{"compound": "Ca2F3Cl", "space_group": "R3m, No. 160", "method": "DFT-PBEsol", "electron band mass [m₀]": 0.54}
{"compound": "ZrNbCSi", "space_group": "R3m", "method": "MACE-MPA-0 (machine-learned potential)", "remark": "without LO-TO splitting", "highest-frequency Γ mode without LO–TO splitting [1/cm]": 467}
{"compound": "Sc2GaAlO6", "space_group": "Cm", "method": "DFT-PBE", "electron band mass [m₀]": 0.60}
{"compound": "cubic barium metatitanate", "method": "DFT (LDA)", "theoretical bandgap [eV]": 1.78, "experiment": "band gap 3.41 eV (thermal gap from high-temperature equilibrium conductivity (above 600 C), conductivity minimum vs PO2)"}
{"compound": "ordered SnS0.5Se0.5", "space_group": "R-3m, No. 166", "method": "DFT-PBE", "cell volume per atom [Å^3/atom]": 26.4}
{"compound": "ordered SnZn0.5Cd1.5S0.5Se2.5", "space_group": "P3m1, No. 156", "method": "PET-OMAD-S (machine-learned potential)", "cell volume per atom [Å^3/atom]": 28.6}
{"compound": "ZrNiSi2", "space_group": "Pmc21", "system": "+1% biaxial strain in the (100) plane", "method": "DFT-r2SCAN", "D(E) averaged from about 0.2 eV below to about 0.2 eV above EF [states/eV per atom]": 0.540, "energy difference ΔE with respect to the unstrained lattice [meV atom⁻¹]": 2.653, "direction-averaged in-plane stress σip (positive for tension) [GPa]": 2.878}
{"compound": "ordered Hf0.5Zr0.5N", "space_group": "P4/nmm, No. 129", "method": "DFT-PBE", "calculated density [g cm⁻³]": 10.39, "mean nearest-neighbor separation [Å]": 2.254, "a-axis lattice constant [Å]": 3.230, "unit-cell edge length c [Å]": 9.126, "average Zr-site bond length (6 nearest neighbors) [Å]": 2.294}
{"compound": "L12 TiCo3", "space_group": "Pm-3m", "method": "DFT-PBEsol", "net magnetic moment μ [Bohr magnetons per atom]": 0.59}
{"compound": "Sb2Te3", "system": "sheet, +1.6% uniaxial strain along a shortest lattice vector", "method": "DFT-PBE", "theoretical minimum direct energy gap [eV]": 0.802}
{"compound": "Ni3Al", "space_group": "Fm-3m", "system": "at 3 GPa", "method": "DFT-PBEsol", "cell volume per atom [Å^3/atom]": 10.8}
{"compound": "CsCl-type caesium auride", "method": "DFT-r2SCAN", "remark": "without LO-TO splitting", "highest-frequency Γ mode without LO–TO splitting [1/cm]": 57}
{"compound": "Li2TaAsO6", "space_group": "P4/m", "method": "PET-OMat-S (machine-learned potential)", "bulk modulus K [GPa]": 162}
{"compound": "MoTe2", "system": "sheet", "method": "DFT (LDA)", "electron affinity χ [eV]": 3.88}
{"compound": "tin(II) oxide", "space_group": "Pmn21, No. 31", "system": "-3% isotropic strain within the (010) plane", "method": "r²SCAN+rVV10", "remark": "doubtful", "harmonic mean of the directional hole effective masses [m₀]": 0.906}
{"compound": "Sr3Zr2SnO9", "space_group": "P4/mmm, No. 123", "method": "rigid-ion Morse (force field)", "Hill-averaged shear modulus GH [GPa]": 98.62, "isotropic Young's modulus in the Voigt–Reuss–Hill (VRH) scheme [GPa]": 248.6, "elastic stiffness constant C11 [GPa]": 367.2, "elastic stiffness constant C12 [GPa]": 76.14, "elastic stiffness constant C13 [GPa]": 77.45, "elastic stiffness constant C33 [GPa]": 358.1}
{"compound": "AuHgSn8", "space_group": "C222, No. 21", "method": "DFT (LDA)", "remark": "doubtful", "D(E) averaged from about 0.2 eV below to about 0.2 eV above EF [states/eV per atom]": 0.365}
{"compound": "GaNbC2", "space_group": "P63mc, No. 186", "system": "+3% biaxial strain in (11-20), no Poisson relaxation", "method": "LAK", "electron band mass [m₀]": 0.32}
{"compound": "ZB indium monoarsenide", "system": "-4.5% isotropic strain within the (001) plane", "method": "PBEsol+D3", "remark": "without LO-TO splitting", "highest-frequency Γ mode without LO–TO splitting [1/cm]": 236, "experiment": "unstrained InAs (F-43m): highest zone-centre phonon 214.8 cm⁻¹"}
{"compound": "ordered CdSe0.5Te0.5", "space_group": "Cm, No. 8", "system": "-1% isotropic strain within the (001) plane", "method": "HSE06@PBE", "theoretical bandgap [eV]": 1.10}
{"compound": "ThGeTe", "space_group": "I4/mmm, No. 139", "method": "PET-MAD-S 1.6 (machine-learned potential)", "cell volume per atom [Å^3/atom]": 27.3}
{"compound": "ordered AlP0.25As0.75", "space_group": "R3m, No. 160", "method": "DFT-PBE", "theoretical bandgap [eV]": 1.43}
{"compound": "B3 aluminum monophosphide", "method": "DFT-PBE", "formation energy from the elements [eV/atom]": -0.64, "experiment": "formation enthalpy -166.5 kJ/mol (single crystal, 298 K)"}
{"compound": "ordered AlW0.5Mo0.5", "space_group": "C2/m, No. 12", "system": "+2% isotropic strain within the (001) plane", "method": "rev-vdW-DF2", "theoretical bandgap [eV]": 0.00}